orthorhombic CCl$_{3}$F in Pnma, #62 / PET-MAD-S 1.6+D3(BJ) (machine-learned potential) / E$_{form}$: -0.73 eV atom⁻¹
In6GaAs7 in R3, on the lattice of In6GaP7 / DFT (PBEsol) / elastic stiffness constant C$_{33}$: 143.9 GPa / elastic stiffness constant C$_{44}$: 24.05 GPa / VRH Poisson's ratio: 0.364 / polycrystalline longitudinal sound velocity: 4.559 km/s / polycrystalline shear wave velocity: 2.110 km/s / Debye temperature derived from elastic moduli: 243.5 K
MgZr2Pt4Zn in R-3m, R-3m order with 50% unlike pairs / DFT (PBEsol) / mean atomic volume: 16.8 Å3/atom
nevskite (BiSe) in P-3m1, +0.75% uniaxial strain along [1-100] / r2SCAN+D3(BJ) / lattice constant a: 4.234 Å / c lattice constant: 23.32 Å / density: 7.965 g/cm^3 / avg. NN distance r$_{NN}$: 2.921 Å / min. Se–1NN distance: 2.857 Å / maximum distance from Se to its first-shell neighbors: 3.098 Å [experiment: unstrained BiSe (P-3m1): a = 5.99 Å (298 K), density = 7.98 g/cm³]
monoclinic ordered CdS$_{0.4}$Se$_{0.4}$Te$_{0.2}$ in C2/m, #12 / OFR2 / electronic DOS in a window of about ±0.2 eV centered on the Fermi energy: 0.099 states/eV per atom
Ba3C in Cmme / DFT (PBEsol) / mean atomic volume: 37.6 Å3/atom
orthorhombic GaAl$_{5}$As$_{6}$ in Pmm2, #25, biaxial ε$_{∥}$ = +1.2%, (001) plane / DFT-LDA / mean atomic volume: 22.6 Å3/atom
triclinic C$_{4}$H$_{5}$N$_{3}$O$_{2}$ in P1, #1, under 4 GPa pressure / r2SCAN+D3(BJ) / computed direct gap E$_{g}$,dir: 2.215 eV
triclinic C$_{7}$H$_{9}$NO$_{2}$S in P1, #1 / r2SCAN+D3(BJ) / maximum distance from N to its first-shell neighbors: 1.019 Å
rhombohedral Zr$_{5}$W$_{2}$ in R-3m, #166 / DFT (PBEsol) / VRH Poisson's ratio: 0.362 / polycrystalline longitudinal sound velocity: 4.101 km/s / polycrystalline shear wave velocity: 1.908 km/s / Debye temperature derived from elastic moduli: 236.2 K
Rb4HfSe4 in I-42m / DFT (PBEsol) / mean atomic volume: 48.6 Å3/atom
TiBr2Cl in Amm2, +1% biaxial strain in the (100) plane, other dimensions held / rev-vdW-DF2 / E$_{strain}$: 0.240 meV per atom / average in-plane stress (tensile positive): 0.248 GPa
rhombohedral Ba$_{2}$N in R-3m, #166 / rev-vdW-DF2 / electronic DOS in a window of about ±0.2 eV centered on the Fermi energy: 0.654 states/eV per atom / avg. Fermi velocity v$_{F}$: 2.770 10⁵ m/s
monoclinic C$_{2}$H$_{2}$Cl$_{4}$ in P2$_{1}$/c, #14, under 2 GPa pressure / rVV10 (remark: without LO-TO splitting) / maximum zone-center phonon frequency (no LO-TO splitting): 3037 cm-1
BaLa2PdO5 in P4/mbm / AM05 / mean atomic volume: 15.3 Å3/atom
MgRuO4 in I41/a / r2SCAN meta-GGA / mean atomic volume: 10.6 Å3/atom
monoclinic C$_{6}$H$_{6}$BrN in P2$_{1}$/m, #11 / PET-OMat-S+D3(BJ) (machine-learned potential) / mean atomic volume: 11.3 Å3/atom [experiment: volume = 11.43 Å³/atom (120 K, diffraction)]
orthorhombic CsPrCdSe$_{3}$ in Cmcm, #63, biaxial ε$_{∥}$ = -3%, (001) plane / MACE-MPA-0 (machine-learned potential) / E$_{strain}$: 9.422 meV per atom / average in-plane stress (tensile positive): -1.526 GPa
rhombohedral Ga$_{5}$N$_{3}$Sb$_{2}$ in R3m, #160 / PET-OMAD-S (machine-learned potential) / frequency of the lowest Γ-point optical mode (negative values denote imaginary frequencies): -31.51 cm-1
monoclinic Pt$_{4}$CuAl$_{3}$ in P2/m, #10, keeping the Ag$_{4}$CuAl$_{3}$ lattice / SG4 / electronic DOS in a window of about ±0.2 eV centered on the Fermi energy: 0.322 states/eV per atom
V2MoSe4Te2 in P-6m2 / HSE06 hybrid DFT / computed electronic band gap: 0.00 eV
orthorhombic In$_{2}$ZnN in Cmcm, #63, +1.5% uniaxial strain parallel to [100] / DFT (PBEsol) / electronic DOS in a window of about ±0.2 eV centered on the Fermi energy: 0.214 states/eV per atom / E$_{strain}$: 1.370 meV per atom / axial stress under uniaxial loading (tensile positive): 1.932 GPa
O in P41212 / rVV10 (remark: doubtful) / lattice constant a: 3.961 Å / c lattice constant: 8.987 Å / avg. NN distance r$_{NN}$: 1.228 Å / min. O–1NN distance: 1.228 Å / maximum distance from O to its first-shell neighbors: 1.228 Å
Nb3CN2 in Immm / PET-OMAD-S (machine-learned potential) / mean atomic volume: 10.7 Å3/atom
KAg3ZrSe2S2 in Cmm2 / r2SCAN meta-GGA / computed direct gap E$_{g}$,dir: 2.141 eV
monoclinic C$_{5}$FeO$_{5}$ in C2/c, #15, under 1.5 GPa pressure / mBEEF (remark: doubtful) / hole effective mass m$_{h}$* harmonically averaged over directions: 6.241 mₑ
2H-CuGaO2 in P63/mmc, -1% uniaxial strain along [0001] / DFT (PBEsol) / average electron effective mass: 0.48 mₑ
Pb3CdS4 in Amm2 / vdW-DF3-opt1 / computed direct gap E$_{g}$,dir: 0.901 eV
monoclinic Si$_{2}$H$_{2}$Cl$_{4}$ in P2$_{1}$/c, #14 / r2SCAN meta-GGA / computed direct gap E$_{g}$,dir: 5.059 eV
tetragonal LaIr$_{2}$Zn$_{2}$ in I4/mmm, #139, +3.6% shear deformation between [100] and [001] / MACE-MPA-0 (machine-learned potential) / E$_{strain}$: 0.440 meV per atom / shear stress: 0.283 GPa
TaMnIr2 in P4/mmm, spins 120° spiral / DFT (PBEsol) / avg. NN distance r$_{NN}$: 2.701 Å
orthorhombic TaCoRuAl$_{5}$ in Pmm2, #25 / r2SCAN meta-GGA / mean atomic volume: 14.2 Å3/atom